Computed values

Within LDA (VWN), tantalum ditelluride (R3m) (external pressure of 6 GPa) is found to have a density of states within about 0.2 eV of the Fermi level of 0.855 states/eV per atom and a mean Fermi velocity of 2.724 10⁵ m/s.
Cs2CdPH (P21/m) was studied in DFT (r2SCAN), where its formation energy equals -0.37 eV per atom.
Within QSGW, magnesium oxide (Fm-3m) is found to have a calculated band gap of 8.95 eV. In experiments on it, the band gap is 7.8 eV.
Within hybrid DFT (HSE06), Hf1 Nb1 S4 (P-3m1) is found to have a density of states within about 0.4 eV of the Fermi level of 0.286 states/eV per atom.
Co3 Ge1 Ru1 Si3 (R3) ((0001) biaxial strain, ε = -2%) was studied in PET-OMat-S (machine-learned potential), where its energy relative to the unstrained cell equals 10.66 meV/atom and its mean in-plane stress, positive in tension equals -7.352 GPa.
Al4 Cu1 Ge2 Lu1 (R-3m) was studied in DFT-PBEsol, where its bulk modulus equals 89 GPa.
Ag2 Cs1 Rb1 S1 Se1 (Amm2) was studied in PET-MAD-S 1.6+D3(BJ) (machine-learned potential), where its formation energy equals -0.78 eV per atom.
Within hybrid DFT (HSE06), TaO2 (I41/a) (+3% shear strain between [110] and [001]) (remark: without LO-TO splitting) is found to have a highest zone-center phonon frequency of 839 cm⁻¹.